Cu2CdHfSe4 (P1) was studied in GGA-PBEsol, where its atomic volume equals 23.7 Å3/atom.

Pd5AuAgIn5 (Cm) (+0.5% biaxial strain in the (100) plane) was studied in WC, where its calculated energy gap equals 0.00 eV.

Sc4BiSe3 (I4/mmm) was studied in GGA-PBEsol, where its bulk modulus B equals 81 GPa.

Within MS-B86bl, PtCu6Al7 (P2/m) is found to have a density of states N(E) averaged over approximately EF ± 0.4 eV of 0.258 states/eV per atom.

C13H12N2O2 (P-1) (at 1 GPa) was studied in PET-OMat-S+D3(BJ) (machine-learned potential) (remark: without LO-TO splitting), where its highest-frequency Γ mode without LO–TO splitting equals 3142 cm^-1.

Within vdW-DF-cx, Zr2Co3NiSi4 (P-4m2) is found to have a calculated energy gap of 0.00 eV.

MgMnGe (P4/nmm) was studied in GGA-PBEsol, where its atomic volume equals 15.7 Å3/atom. Experimentally, MgMnGe (P4/nmm) has a volume of 17.14 Å³/atom (diffraction).

BaSr3O3 (Imm2) (+1% biaxial strain in the (001) plane, other dimensions held) was studied in r²SCAN, where its CBM effective mass equals 0.32 m0.

Within GGA-PBEsol, V3Nb3Ge2Si (P-62m) (at 10 GPa) is found to have a dilatation ΔV/V of -4.810 %.

SrLu2HfO6 (R-3) (+2% biaxial strain in the (0001) plane, other dimensions held) was studied in HSE, where its average nearest-neighbor distance equals 2.175 Å, its smallest first-neighbour distance of strontium equals 2.569 Å and its maximum distance from Sr to its first-shell neighbors equals 2.569 Å.

CdTlSbS (R3m) was studied in r²SCAN, where its density of states N(E) averaged over approximately EF ± 0.2 eV equals 0.044 states/eV per atom.

TiW3S7Te (P3m1) was studied in HSE06+D3(BJ), where its density of states N(E) averaged over approximately EF ± 0.4 eV equals 0.102 states/eV per atom.

Within PET-OMat-S (machine-learned potential), LuPt2Al2 (P4/nmm) (+1% uniaxial strain along [110]) is found to have an atomic volume of 18.2 Å3/atom.

Within r2SCAN+rVV10, ordered HfRuSi0.5Ge1.5 (Amm2) (on the lattice of Hf2Ni2SiGe3) is found to have a calculated energy gap of 0.00 eV.

Within LAK, LaCu3Sb2 (P-3m1) (remark: doubtful: it includes the strain energy of another functional's geometry) is found to have a formation energy per atom of -0.40 eV per atom.

CoPtAl6 (P-6m2) was studied in DFT-LDA, where its atomic volume equals 14.4 Å3/atom.